Computed values

## ordered In0.75Ga0.25Te (P3m1)
PBE0@PBE results
calculated lowest direct bandgap: 1.328 eV

## AlB2-type TaB2 (P6/mmm)
DFT (PBE) results
volume per atom: 9.2 A^3/atom
measured: volume = 8.98 Å³/atom (diffraction)

## Hf2TaBa3O9 (P4/mmm)
MACE-MPA-0 (machine-learned potential) results
elastic stiffness constant C44: 78.15 GPa

## VMoTi2Si4 (Pmm2)
DFT (PBE) results
volume per atom: 14.5 A^3/atom